{"compound": "rock-salt KBr", "space_group": "Fm-3m", "method": "r2SCAN0", "heat of formation [eV per atom]": -2.05, "expt.": "formation enthalpy -94.12 kcal/mol (NaCl type, 298 K)"}
{"compound": "IrO₆Os₂", "space_group": "P4₂/mnm", "method": "PBEsol", "calculated density [g/cm³]": 11.72, "electronic DOS g(EF) [per eV per atom]": 0.54}
{"compound": "Co2VO4", "space_group": "I41/amd", "method": "r2SCAN+U+rVV10", "heat of formation [eV per atom]": -1.74}
{"compound": "EuGaGe", "space_group": "P-3m1", "method": "r²SCAN", "cell volume per atom [Å³/atom]": 23.2, "expt.": "EuGaGe (P63/mmc): volume 23.68 Å³/atom (292 K, diffraction)"}
{"compound": "H₄K₂Pd", "space_group": "I4/mmm", "system": "start: HSE06", "method": "G0W0@HSE06", "excess of the smallest direct quasiparticle bandgap over the fundamental one in one-shot GW from HSE06 [eV]": 0.00}
{"compound": "LiRbSn₂", "space_group": "Fd-3m", "method": "PBE", "calculated band gap [eV]": 0.15}
{"compound": "CaP₂Se₆Sr", "space_group": "R3", "method": "HSEsol", "cell volume per atom [Å³/atom]": 27.9}
{"compound": "AuBaP", "space_group": "P6₃/mmc", "method": "HSE06", "magnetization M [μB/atom]": 0.00}
{"compound": "spinel MnSc₂Se₄", "method": "r²SCAN", "calculated density [g/cm³]": 4.45, "energy above the lowest-energy combination of other phases [meV atom⁻¹]": -4, "cohesive energy per atom [eV per atom]": 4.74}
{"compound": "Bi₂Li₃Pr", "space_group": "P-3m1", "method": "r²SCAN", "cell volume per atom [Å³/atom]": 24.0, "expt.": "volume 23.38 Å³/atom (200 K, diffraction)"}
{"compound": "Co₂Ni₂PdZn₅", "space_group": "P4/mmm", "system": "double counting: fixed, kelvin: 600", "method": "PBEsol+DMFT at 600 K with a fixed double counting, paramagnetic", "DMFT spectral gap in the paramagnetic state [eV]": 0.0, "DMFT mass enhancement": 2.0, "Sommerfeld parameter γ per f.u. in dynamical mean-field theory (DMFT) [mJ/(mol K²)]": 36.0, "largest dynamically screened local magnetic moment along a single axis in the paramagnetic phase (DMFT) [μB]": 0.7, "maximum instantaneous local moment along a single axis (DMFT) [μB]": 1.45}
{"compound": "CrNa₂O₃", "space_group": "C2/m", "system": "double counting: following, kelvin: 600", "method": "PBEsol+DMFT at 600 K, paramagnetic", "calculated energy gap of the paramagnetic state from dynamical mean-field theory [eV]": 0.0, "DMFT mass enhancement": 4.9, "Sommerfeld parameter γ per f.u. in dynamical mean-field theory (DMFT) [mJ/(mol K²)]": 73.0, "largest dynamically screened local magnetic moment along a single axis in the paramagnetic phase (DMFT) [μB]": 2.0, "maximum instantaneous local moment along a single axis (DMFT) [μB]": 2.35}